Compound & Space group & Method & Remark & Result & lab value \\
\hline
NbIr$_3$ & P6$_3$/mmc, #194 & PBEsol & - & cell volume per atom 14.6 Å³/atom & NbIr3 (Pm-3m): volume = 14.75 Å³/atom (diffraction) \\
HfSc$_3$Co$_2$ & Fmm2, #42 & r²SCAN & - & lattice constant a 5.612 Å; lattice constant b 8.523 Å; c-axis length 9.175 Å; ρ 6.526 g/cm^3; nearest-neighbor distance averaged over all atoms 2.651 Å & - \\
YInO3 & R3c & PBEsol & - & cell volume per atom 13.5 Å³/atom & YInO3 (P63cm): volume = 13.86 Å³/atom (diffraction) \\
NiZnGe & Imma, #74 & SOGGA & doubtful: it includes the strain energy of another functional's geometry & E$_f$ -0.15 eV per atom & - \\
InGaSSe & R3m, #160 & r²SCAN+D4 & - & E$_f$ -0.69 eV per atom & - \\
Y$_2$ScCu$_3$O$_6$ & C2/m, #12 & HLE17 & - & effective mass of electrons 0.88 m_0 & - \\
BeCd$_3$Te$_4$ & P$\bar{4}$3m, #215 & PBEsol & - & cell volume per atom 30.7 Å³/atom & - \\
MgCdZn$_2$S$_4$ & I$\bar{4}$, #82 & r²SCAN & - & E$_f$ -1.11 eV per atom & - \\